First-principles data

Within PBEsol+SOC, Y3Fe2Au (P4/mmm) (remark: doubtful: the cell's symmetry or starting geometry may have kept it from a lower structure) is found to have a total magnetic moment per atom of 0.59 μB per atom. Within HSE06 hybrid DFT, Ba2Sr2TiGeS8 (Pm) is found to have a formation energy of -1.79 eV/atom. Within evGW0@r2SCAN, SnZnSSe (P3m1) (+1% biaxial strain in the (0001) plane) is found to have a calculated lowest direct bandgap of 1.793 eV. Within WC, YAl (Cmcm) is found to have a DOS within ~0.2 eV of E_F of 1.177 states/eV per atom and an average Fermi velocity of 2.704 10⁵ m/s. ZnGa2GeO6 (P-3m1) was studied in SevenNet-l3i5+D3(BJ) (machine-learned potential), where its wavenumber of the lowest-lying optical phonon at the Brillouin zone centre (negative if imaginary) equals 42.34 cm^-1. Mn3Fe2Pd (P3m1) (with the lattice vectors of Mn3Fe2Ni) was studied in PET-OMat-S (machine-learned potential), where its Hill-averaged shear modulus G_H equals 113.7 GPa, its modulus of elasticity (Hill average) equals 289.3 GPa, its elastic modulus C11 equals 441.2 GPa, its elastic modulus C12 equals 158.1 GPa, its elastic modulus C13 equals 77.27 GPa and its elastic modulus C33 equals 412.2 GPa. Within r2SCAN meta-GGA, LaC2 (Fm-3m) is found to have a density ρ of 5.025 g/cm³, a mean nearest-neighbour distance of 2.595 Å, a length of lattice vector a of 5.994 Å and an average of the 4 shortest interatomic distances from the C site of 2.595 Å. Experimentally, LaC2 (Fm-3m) has a density of 5 g/cm³ (β, cubic, X-ray) and a = 6 Å (β, cubic, high-temperature phase, above 1750 C). LaKSeTe (R3m) was studied in DFT (PBEsol) (remark: without LO-TO splitting), where its ω_max(Γ) equals 158 cm^-1. C30H20 (P-1) (at p = 2 GPa) was studied in r2SCAN+D3(BJ) (remark: doubtful: the cell isn't fully relaxed), where its cell volume per atom equals 8.5 Å^3/atom. VPd6In (P4/mmm) was studied in MACE-MPA-0 (machine-learned potential), where its bulk modulus K equals 155 GPa. Within MACE-MPA-0 (machine-learned potential), GdBi2O4Cl (P4/mmm) (-3% (001) biaxial strain, out-of-plane dimension fixed) is found to have a wavenumber of the lowest-lying optical phonon at the Brillouin zone centre (negative if imaginary) of 60.80 cm^-1. FeCu2Au (R-3m) was studied in PET-OMat-S (machine-learned potential) (remark: without LO-TO splitting), where its ω_max(Γ) equals 257 cm^-1. In3GaSb4 (I212121) was studied in PET-OMat-S (machine-learned potential), where its cell volume per atom equals 34.8 Å^3/atom. Within EAM (force field), TiPd2Ag4 (C2/m) (at p = 10 GPa) (remark: doubtful: it relaxed to a cell whose proportions differ from the given one's by over 8%) is found to have a cell volume per atom of 15.4 Å^3/atom. Within SG4, Ga3Al3As2Sb4 (P3m1) is found to have a Hill-averaged shear modulus G_H of 28.81 GPa, a modulus of elasticity (Hill average) of 74.02 GPa, an elastic modulus C11 of 97.03 GPa, an elastic modulus C12 of 40.61 GPa, an elastic modulus C13 of 29.51 GPa and an elastic modulus C33 of 122.7 GPa. Hf4Pt4Zn3Cd (P-1) (+2.4% (010) biaxial strain, out-of-plane dimension fixed) was studied in MACE-MPA-0 (machine-learned potential), where its elastic strain energy equals 21.89 meV/atom and its average in-plane stress (tensile positive) equals 7.736 GPa. Within r2SCAN-L, Hf4B3C (Pm-3m) is found to have a cell volume per atom of 13.6 Å^3/atom. Within DFT (PBEsol), WAlO4 (Immm) is found to have a DOS within ~0.4 eV of E_F of 0.347 states/eV per atom and a total energy with respect to the Cmmm-ordered phase of 90.15 meV/atom. Within DFT (PBEsol), CuAg5Sn2 (Pm) is found to have a formation energy of -0.02 eV/atom. C4Cl4S3 (P-1) ((001)-plane biaxial strain: +0.75%) was studied in HSE06+D3, where its cell volume per atom equals 22.9 Å^3/atom. Measurements on unstrained C4Cl4S3 (P-1) find a volume of 21.18 Å³/atom (180 K, diffraction). titanite-type CaGe2O5 (C2/c) (+1.8% shear strain between [100] and [010]) was studied in DFT (PBEsol), where its directionally averaged hole effective mass (harmonic mean) equals 2.599 m₀, its elastic strain energy equals 0.535 meV/atom and its shear stress τ equals 0.877 GPa. Within DFT (PBEsol), Ag2MnGaSe4 (Ama2) is found to have a cell volume per atom of 24.2 Å^3/atom. Within r2SCAN meta-GGA, Hf5TiRh8In2 (P2/m) is found to have a DOS within ~0.4 eV of E_F of 0.662 states/eV per atom. Within DFT (PBEsol), Co2Pd5Ni5 (C2/m) is found to have a DOS within ~0.4 eV of E_F of 1.288 states/eV per atom, a spin polarization near E_F of -58.74 % and a max. atomic spin moment m_s of 1.928 μB.